Calculated properties

| formula | symmetry | case | expt. | functional | remark | result |
|---|---|---|---|---|---|---|
| SbGaO2Se | P4mm, No. 99 | - | - | DFT-LDA | - | calculated E_g (direct) 1.437 eV |
| SrMn3O4 | Cmmm, No. 65 | - | - | r2SCAN meta-GGA | - | density ρ 4.815 g/cc; average nearest-neighbor distance 2.035 angstrom; lattice parameter a 5.595 angstrom; lattice parameter b 11.25 angstrom; c-axis lattice parameter 3.466 angstrom; average of the 4 shortest interatomic distances from the Mn site 1.974 angstrom |
| Mn2Ir3Zn | P4/mmm | - | - | MACE-MPA-0 (machine-learned potential) | not the ground state | Hill-averaged shear modulus G_H 86.99 GPa; Young's modulus E in the Hill approximation 226.7 GPa; elastic stiffness constant C11 331.8 GPa; elastic stiffness constant C12 36.22 GPa; elastic stiffness constant C13 193.3 GPa; elastic stiffness constant C33 293.4 GPa |
| Rb3NaAu2Bi2 | Pm, No. 6 | - | - | PET-MAD-S 1.6 (machine-learned potential) | - | incompressibility 17 GPa |
| Mg4IrPtAl2 | P-6m2, No. 187 | under 6 GPa pressure | - | r2SCAN meta-GGA | doubtful: two programs disagree under PBEsol | refractive index n (λ = 193 nm) 1.322 |
| B2 VRu | Pm-3m | at 8 GPa | VRu (Pm-3m) at ambient pressure: volume = 13.50 Å³/atom (diffraction) | r2SCAN meta-GGA | - | V/N 13.0 Å^3/atom |
| AgAu3Sn | C2/c | - | - | r2SCAN meta-GGA | - | formation energy from the elements -0.03 eV/atom |
| B2 PbSe | - | under 2 GPa pressure | PbSe (Fm-3m) at ambient pressure: volume = 28.45 Å³/atom (120 K, diffraction) | MS-B86bl | - | V/N 25.6 Å^3/atom |
| NiGeO3 | R-3, No. 148 | R-3 atomic arrangement with 25% mixed pairs | - | r2SCAN+rVV10 | - | largest atomic spin magnetic moment 1.685 μ_B |
| CaBi2SnO6 | R3, No. 146 | - | - | DFT (PBEsol) | - | calculated band gap 3.00 eV |
| Sc3InAlN5 | R3m, No. 160 | under 2 GPa pressure | - | r2SCAN meta-GGA | - | V/N 11.0 Å^3/atom |
| FeCo9Ni2 | P3m1, No. 156 | - | - | HSE03 | - | calculated band gap 0.00 eV |